Simulation summary

pyrite PdSe2, (001) slab, 12.7 Å slab by DFT (LDA) => E_vac − E_F 5.1 eV [expt.: PdSe2 (puckered pentagonal layered, Pbca): work function = 4.88 eV (film, 20 layers, Kelvin probe force microscopy)]
In3GaP2As2 (Amm2), neutral As on the In site (site 1 of 2), pure-element reservoirs, 32-atom supercell by DFT (PBE) (remark: doubtful: it includes the strain energy of another functional's geometry) => formation energy E_f 1.5 eV